DFT results

## BeFeRbAs$_2$ (Cccm, #66)
r2SCAN+rVV10 results
crystal density: 4.63 g cm⁻³
energy above the convex hull of competing phases: -35 meV atom⁻¹
cohesive energy: 3.58 eV per atom

## spinel Y2CdSe4 (Fd-3m)
HSE06 results
calculated band-gap energy: 1.49 eV

## CrPd$_3$S$_4$ (P4$_2$/m, #84)
r2SCAN results
crystal density: 5.86 g cm⁻³
energy above the convex hull of competing phases: 92 meV atom⁻¹
cohesive energy: 3.98 eV per atom

## ScTa3N4 (P63/mmc)
r2SCAN results
volume per atom: 10.7 Å³ per atom

## InZn$_3$KO$_5$ (P2$_1$/m, #11)
r2SCAN results
volume per atom: 12.5 Å³ per atom

## Bi$_2$Ge$_2$As$_2$Se$_3$ (P$\bar{3}$m1, #164)
r2SCAN+D4 results
calculated band-gap energy: 0.00 eV

## CaCu2Ge2 (I4/mmm)
r2SCAN+rVV10 results
energy released on N$_2$ uptake: 1.39 eV per molecule

## BaAs2 (Pc)
HSE06 results
calculated band-gap energy: 0.82 eV

## monoclinic yttria (C2/m, #12)
r2SCAN results
volume per atom: 13.8 Å³ per atom
expt.: Y2O3 (Ia-3): volume 14.91 Å³/atom (diffraction)

## Pd$_2$Os$_4$P$_3$ (I4/mmm, #139)
r2SCAN results
crystal density: 13.43 g cm⁻³
energy above the convex hull of competing phases: 228 meV atom⁻¹
cohesive energy: 5.81 eV per atom
electronic DOS g(E$_F$): 0.63 per eV per atom

## AuTlS$_2$ (C2/c, #15)
r2SCAN+rVV10 results
K$_0$: 26 GPa

## CrLiCs$_2$F$_6$ (P$\bar{3}$m1, #164)
r2SCAN+U results
crystal density: 4.29 g cm⁻³
energy above the convex hull of competing phases: -11 meV atom⁻¹

## AuSrGe$_3$ (I4mm, #107)
PBE results
calculated band-gap energy: 0.00 eV

## Re$_7$U$_4$Si$_6$ (Im$\bar{3}$m, #229)
PBE results
ΔH$_f$: -0.46 eV per atom

## OsU (Pmma, #51)
r2SCAN results
volume per atom: 17.8 Å³ per atom

## nickel carbodiimide (P6$_3$/mmc, #194)
PBE results
highest magnetic moment on any atom: 1.21 μB
magnetization: 0.00 T
FM stabilisation energy against the most favourable competing order: -216 meV per magnetic atom

## uranium digermanide (Cmmm, #65)
r2SCAN results
highest magnetic moment on any atom: 2.19 μB
magnetization: 0.00 T
Fermi-level spin polarization magnitude: 0.0 %
FM stabilisation energy against the most favourable competing order: -88 meV per magnetic atom
expt.: ordered moment 1.42 μB (for U), saturation magnetisation 0.24 T

## SnLiSbSe$_3$ (P3m1, #156)
r2SCAN+rVV10 results
crystal density: 5.50 g cm⁻³
energy above the convex hull of competing phases: 29 meV atom⁻¹
cohesive energy: 3.27 eV per atom

## BiTl$_2$NaF$_6$ (C2/c, #15)
r2SCAN+rVV10 results
energy above the convex hull of competing phases: 20 meV atom⁻¹

## AuAgBa$_2$As$_2$ (P$\bar{3}$m1, #164)
HSE06 results
volume per atom: 27.8 Å³ per atom

## LiTiIn2 (P4/mmm)
r2SCAN results
volume per atom: 18.6 Å³ per atom

## CoFeKAs$_2$ (I$\bar{4}$m2, #119)
r2SCAN results
crystal density: 4.86 g cm⁻³
energy above the convex hull of competing phases: 20 meV atom⁻¹
cohesive energy: 3.57 eV per atom
electronic DOS g(E$_F$): 0.17 per eV per atom

## Pb$_3$GeO$_5$ (P2$_1$, #4)
PBE results
calculated direct band gap: 2.33 eV

## Cu$_3$GeO$_5$ (P$\bar{1}$, #2)
r2SCAN results
magnetic moment: 0.11 μ_B/atom